First-principles data

CaGaAlSe2S2 (space group P21), +1.6% biaxial strain in the (010) plane
functional: Hartree-Fock
calculated lowest direct bandgap: 8.887 eV

Ni3In (space group Pm-3m), [110] axis strained by +2%, remaining dimensions unchanged
functional: MACE-MPA-0 (machine-learned potential)
remark: without LO-TO splitting
highest phonon wavenumber at q = 0 (without LO–TO splitting): 223 cm-1

PdSn4 (space group Ccce), at the lattice parameters of AuSn4
functional: r2SCAN meta-GGA
lowest ω_opt(Γ) (< 0 if imaginary): 39.58 cm-1

TiAgCu4 (space group F-43m)
functional: PET-MAD-S 1.6 (machine-learned potential)
isotropic aggregate VP: 5.022 km s⁻¹
vt (polycrystal): 2.730 km s⁻¹
Debye temperature (elastic): 384.7 K

WRu2Cu (space group Fm-3m)
functional: r2SCAN meta-GGA
mean density of states in a window of roughly ±0.2 eV centred on EF: 1.057 states/eV per atom
average Fermi velocity: 3.117 10⁵ m/s

NbNS (space group Immm)
functional: HSE06 hybrid DFT
mean density of states in a window of roughly ±0.2 eV centred on EF: 0.112 states/eV per atom

BaZnCu (space group P-6m2)
functional: DFT (PBEsol)
in-plane ρ0 × λ (⊥ c): 12.15 10⁻¹⁶ Ω m²
ρλ along the c-axis: 16.45 10⁻¹⁶ Ω m²

CaPbCl4 (space group P4/mmm)
functional: SevenNet-0 (machine-learned potential)
formation energy per atom: -1.84 eV/atom

Fe3Sn (space group Immm)
functional: DFT-LDA
net magnetization: 1.41 μB/atom
expt.: Fe3Sn (P63/mmc): saturation moment per atom = 1.7 μB (single crystal, 2 K, SQUID magnetometry)

Ba2CdBiAs (space group Cmc21)
functional: r2SCAN meta-GGA
remark: doubtful: the gap is so narrow that the bands may be inverted
CBM effective mass: 0.10 m0

In5P3AsSb (space group Cm)
functional: evGW@r²SCAN
calculated lowest direct bandgap: 0.667 eV

MnGaSn (space group I4mm)
functional: r2SCAN meta-GGA
volume: 18.5 Å³/atom